Computed values

zinc-blende AlP in F-43m
functional: DFT-PBE
static dielectric constant κ: 10
expt.: static permittivity 9.8 (compilation)

orthorhombic Ag2GeS3 in Cmc21, at the r²SCAN equilibrium geometry
functional: mBJ
computed energy gap: 1.5 eV
expt.: band gap 1.98 eV (optical absorption edge)

Sr-åkermanite (Sr2MgSi2O7) in P-421m
functional: HSEsol
computed energy gap: 6.3 eV
expt.: optical gap 7.0 eV (roughly, between 10 K and room temperature, from the excitation spectra of Eu²⁺)

spinel iron thiochromite
functional: MS2
volume: 18 Å³/atom
expt.: volume 17.85 Å³/atom (diffraction)

tetragonal RuIn3 in P42/mnm, at the r²SCAN equilibrium geometry
functional: G0W0@r²SCAN
computed energy gap: 0.5 eV

rutile-type iron difluoride
functional: DFT-r2SCAN
compression modulus: 108 GPa
expt.: bulk modulus 100 GPa

CsCl-type TiCo
functional: r²SCAN+rVV10
compression modulus: 165 GPa
expt.: bulk modulus 154 GPa

NaSi3BO8 in P-1
functional: r²SCANh
computed energy gap: 7.0 eV